First-principles data

Formula	Space group	Method	Remark	Result	experiment
copper chromium disulfide	R-3m	DFT (r2SCAN)	-	V/N 18 Å3/atom	CuCrS2 (R3m): volume = 16.35 Å³/atom (diffraction)
Rb4AuTlSn3	Cc	DFT-PBE	-	volumetric mass density 4.92 g/cm³; E_compound − E_competing phases -23 meV per atom; crystal binding energy relative to isolated atoms 2.26 eV per atom	-
TlS	P-62m	r2SCAN+rVV10	-	net magnetic moment μ 0.0 Bohr magnetons per atom	-
Ba2La2Th2O9	C2/m	DFT (r2SCAN)	-	volumetric mass density 6.51 g/cm³; crystal binding energy relative to isolated atoms 6.83 eV per atom	-
AgInCr4Se8	F-43m	DFT (r2SCAN)	-	net magnetic moment μ 0.9 Bohr magnetons per atom	-
Li4PbSnS4	P3m1	DD-r2SCANH with spin-orbit coupling	-	DD-r2SCANH minimum direct gap minus fundamental gap 0.00 eV	-
CaDyV2O6	P1	r2SCAN+U	4f moments left out	net magnetic moment μ 0.3 Bohr magnetons per atom	-
LaRh2B2C	I4/mmm	DFT (r2SCAN)	-	volumetric mass density 8.08 g/cm³; E_compound − E_competing phases -19 meV per atom; crystal binding energy relative to isolated atoms 6.47 eV per atom; N(EF) 0.33 per eV per atom	-
TlFe2O4	Fd-3m	r2SCAN+U	-	heat of formation -1.3 eV per atom	-
Sr2Cu2CoO2Se2	I4/mmm	r2SCAN linear response, Monte Carlo	-	linear-response Néel temperature TN 136 K	-
CaBe(CO3)2	I-42d	DFT (r2SCAN)	-	bulk modulus 96 GPa	-
SrMg2Br6	R-3	HSE06+D3	-	V/N 29 Å3/atom	-
ThCu2Sn2	P4/nmm	DFT (r2SCAN)	-	net magnetic moment μ 0.0 Bohr magnetons per atom	-
Ta4AlC3	P63/mmc	DFT-PBEsol	-	heat of formation -0.7 eV per atom	-
Rb2CrI2Cl2	Cmce	r2SCAN+rVV10 fit to orders, mean field	-	MFA Curie temperature from a fit to different magnetic orderings 369 K	-
CsRb2Au3Bi2	R-3m	r2SCAN+rVV10	-	modulus of elasticity in shear 10 GPa; tensile modulus 26 GPa	-